zirconium platinum silicide ZrPtSi (Pnma), (010) surface plane, 5.9 Å film / DFT (PBE) / surface energy σ: 2.22 J m⁻²
tungsten molybdenum telluride WMo₃Te₈ (Pmm2), neutral Mo_Te defect (site 3 of 4), 24-atom cell, from the pure elements / DFT (PBE) (remark: doubtful: it includes the strain energy of another functional's geometry) / defect formation enthalpy ΔH_f: 4.03 eV
WSeTe (P63mc), sheet, 1 layer / rev-vdW-DF2 / calculated bandgap: 1.41 eV
Li2MgMn3O8 (R-3m) / DFT (PBE) / a: 5.769 Å / lattice constant c: 14.68 Å
scandium niobium silicide ScNbSi₂ (Pmn2₁), (100) surface plane, 5.5 Å film / MS2 (remark: doubtful: it includes the strain energy of another functional's geometry) / surface energy σ: 1.85 J m⁻²
α-cristobalite silicon dioxide / DFT (PBEsol) / calculated largest spacing between adjacent energy levels near the Fermi level: 5.385 eV / calculated ε(lowest unoccupied) − ε(highest occupied): 5.385 eV; vs measured: SiO2 (quartz, P3121): band gap = 9.0 eV (approximate)
Fe2CoNi (Pmmm), (110) surface, 8.2 Å film / DFT (PBE) / electronic DOS in a window of about ±0.2 eV centered on the Fermi energy: 1.179 states/eV per atom / spin polarization around the Fermi energy: -68.11 % / maximum spin magnetic moment on a single atom: 2.804 Bohr magnetons
YTaO4 (P21), H substituting for O (site 2 of 4), 1 in 16 / r2SCAN+D3(BJ)-ATM / net spin magnetization integrated over the cell: 1 Bohr magnetons / maximum spin magnetic moment on a single atom: 0.202 Bohr magnetons
Sc-Ag-Al compound ScAg₂Al (Fm3̄m), (110) surface plane, 9.2 Å film / DFT (PBEsol) / avg. NN distance r_NN: 2.777 Å / vertical distance between the film's topmost and bottommost nuclei: 7.085 Å / minimum distance between any two atoms: 2.746 Å
CdZn3O4 (P3m1), F substituting for O (site 3 of 8), 1 in 24 / r2SCAN meta-GGA / a: 3.314 Å / lattice constant c: 21.79 Å / avg. dopant–NN distance (4 neighbors): 2.204 Å / relative change in volume per atom: 1.117 %
Ta-W-Mo compound TaWMo (Fmm2), (010) surface plane, 6.9 Å film / DFT (PBE) / avg. NN distance r_NN: 2.736 Å / vertical distance between the film's topmost and bottommost nuclei: 4.688 Å / minimum distance between any two atoms: 2.707 Å
Ti-Al compound TiAl₄ (Immm), (001) surface plane, 21.1 Å film / DFT (PBE) / surface energy σ: 1.30 J m⁻²
SnSiS₂Te₂, sheet / DFT (PBE) / electronic DOS in a window of about ±0.4 eV centered on the Fermi energy: 0.351 states/eV per atom
cadmium nickel selenide CdNiSe₂ (R3m) / DFT (PBE) / a: 4.070 Å / lattice constant c: 20.09 Å / calculated density: 5.690 g/cc / avg. NN distance r_NN: 2.435 Å / minimum distance between any two atoms: 2.352 Å
Sb₄SSe₃Te₂ (Cm), sheet, 2 layers / r2SCAN+rVV10 (remark: doubtful) / VBM depth below vacuum: 5.78 eV
Pt3NiSiGe3 (Pm) / WC (remark: doubtful: it includes the strain energy of another functional's geometry) / ΔH_f: -0.52 eV/atom
gallium aluminum arsenide GaAl₅As₆ (Pmm2), Ge_As defect (site 3 of 4), 1 in 24 / DFT (PBEsol) (remark: doubtful) / ΔE_sub: 1.52 eV
tungsten vanadium sulfide WVS₄, neutral Vac_S defect (next to 2 V and 1 W) in a sheet, 36-atom cell / DFT (PBEsol) / electronic DOS in a window of about ±0.4 eV centered on the Fermi energy: 0.395 states/eV per atom
Sn₃S₂Se₄ (R3), sheet, 1 layer / PBE+D3(BJ) / hole eff. mass (directional harmonic avg.): 0.749 m_0
SnF4 (I4/mmm) / DFT-LDA / volume per atom: 12.2 Å3/atom; vs measured: volume = 13.01 Å³/atom (diffraction)
SnPtS₂Se₂ (Pm), sheet, 1 layer / HSE06 hybrid DFT (remark: doubtful) / VBM depth below vacuum: 6.44 eV
Cd₆SSe₅ (Cm) / HSE06@PBE / calculated largest spacing between adjacent energy levels near the Fermi level: 1.451 eV / calculated ε(lowest unoccupied) − ε(highest occupied): 1.451 eV
zircon-type LuPO4 (I41/amd), (110) surface, 9.6 Å film / PBE+D3 / calculated E_g^dir: 4.716 eV; vs measured: bulk LuPO4 (I41/amd): band gap = 8.3 eV
Ta-Nb-W-Al compound Ta₂NbWAl₁₂ (Pmmm), neutral V_Al defect (site 5 of 6), 32-atom cell / DFT (PBE) / electronic DOS in a window of about ±0.4 eV centered on the Fermi energy: 0.237 states/eV per atom